First-principles data

BiSb2Te3 (P-3m1, trigonal)
functional: DFT-HSE06
average volume per atom: 34.0 Å3/atom

Ni-Rh compound Ni2Rh13 (P-1, triclinic)
functional: DFT-r2SCAN
average volume per atom: 13.8 Å3/atom

Zr-Au-Cd compound ZrAuCd (P63/mmc, hexagonal)
functional: DFT-r2SCAN
average volume per atom: 19.9 Å3/atom

zirconium oxide Zr2O (Pbcn, orthorhombic)
functional: DFT-r2SCAN
average volume per atom: 15.9 Å3/atom

Ag16Al15S24ScSe8 (P1, triclinic)
functional: r²SCANh
average volume per atom: 22.2 Å3/atom

YTiNbO6 (P21/c)
functional: DFT-r2SCAN
average volume per atom: 11.7 Å3/atom

calcium lanthanum cobalt oxide CaLa2CoO6 (P21/c, monoclinic)
functional: DFT-r2SCAN
average volume per atom: 12.8 Å3/atom

gadolinium indium germanide Gd2InGe2 (P4/mbm, tetragonal)
functional: DFT-r2SCAN
average volume per atom: 23.3 Å3/atom
lab value: volume = 22.78 Å³/atom (120 K, diffraction)

Y3RuO7 (C2221)
functional: DFT-r2SCAN
average volume per atom: 12.9 Å3/atom

La2Pd12Si7 (P-3)
functional: DFT-r2SCAN
average volume per atom: 16.2 Å3/atom

Ba24Sc23InO60 (Pm)
functional: DFT-r2SCAN
average volume per atom: 15.7 Å3/atom

Mo-Ag compound Mo26Ag (Im-3m, cubic), no spin
functional: DFT-r2SCAN
average volume per atom: 15.7 Å3/atom

Mn-Sn compound Mn11Sn8 (Pnma, orthorhombic)
functional: DFT-r2SCAN
average volume per atom: 18.9 Å3/atom

ZrCuSi (Pnma)
functional: DFT-r2SCAN
average volume per atom: 15.4 Å3/atom

Li4PdCrO6 (C2)
functional: r²SCAN+rVV10
average volume per atom: 8.6 Å3/atom

titanium vanadium sulfide Ti15VS32 (R-3m, rhombohedral)
functional: r²SCANh
average volume per atom: 19.6 Å3/atom

Cu2B2SeS3 (C2)
functional: r²SCAN+rVV10
average volume per atom: 14.6 Å3/atom

TlAuBr3 (Cmc21)
functional: HSE06+D3
average volume per atom: 31.6 Å3/atom

chromium vanadium oxide CrV2O5 (C2/c, monoclinic)
functional: DFT-r2SCAN
average volume per atom: 10.1 Å3/atom

K4Zn3F10 (I4/mmm)
functional: r²SCAN+rVV10
average volume per atom: 13.8 Å3/atom

sodium zinc selenide Na2ZnSe2 (Ibam, orthorhombic)
functional: r²SCAN+rVV10
average volume per atom: 23.1 Å3/atom

lithium aluminum molybdate (LiAlMo2O8) (P-1, triclinic)
functional: r²SCAN+rVV10
average volume per atom: 12.2 Å3/atom
lab value: volume = 12.83 Å³/atom (diffraction)

strontium tin oxide Sr3Sn2O7 (Cmcm, orthorhombic)
functional: DFT-HSE06
average volume per atom: 14.1 Å3/atom
lab value: volume = 14.12 Å³/atom (diffraction)

As2MnO6 (P-31m, trigonal)
functional: DFT-HSE06
average volume per atom: 10.4 Å3/atom